Li2InGaS4 [I-42m]
functional: DFT-PBEsol
atomic volume: 21.1 Å^3/atom

GaBN2 [P-6m2], P = 3 GPa
functional: HSE06+D3
atomic volume: 11.9 Å^3/atom

Ta3Nb2W3 [Immm]
functional: PET-OMat-S (machine-learned potential)
atomic volume: 17.4 Å^3/atom

V3NbMn4 [Pmmm]
functional: DFT-PBEsol
atomic volume: 12.1 Å^3/atom

CaPt2GaPb [P4/nmm]
functional: WC
atomic volume: 20.8 Å^3/atom

NbRh4Al5 [P4/mmm]
functional: PET-OMAD-S (machine-learned potential)
atomic volume: 13.8 Å^3/atom

Sc3YN2 [P6_3/mmc], biaxial ε_∥ = -1.2%, (0001) plane
functional: PET-MAD-S 1.6 (machine-learned potential)
atomic volume: 16.4 Å^3/atom

Mg7S5Se2 [R-3m], biaxial ε_∥ = -2.4%, (0001) plane
functional: DFT-PBEsol
atomic volume: 17.5 Å^3/atom

C2H10BN [P2_1/c], P = 1.5 GPa
functional: HSE06+D3
atomic volume: 7.2 Å^3/atom

Sc2GaSb [Cmcm], -2.4% uniaxial strain along [001]
functional: CHGNet 0.3.0 (machine-learned potential)
atomic volume: 22.9 Å^3/atom

H3GaNF3 [Aem2], biaxial ε_∥ = +1.5%, (010) plane
functional: DFT-PBEsol
atomic volume: 9.2 Å^3/atom
expt.: unstrained H3GaNF3 (Aem2): volume 9.14 Å³/atom (diffraction)

BaPbTi2O6 [Pmm2]
functional: DFT-PBEsol
atomic volume: 12.5 Å^3/atom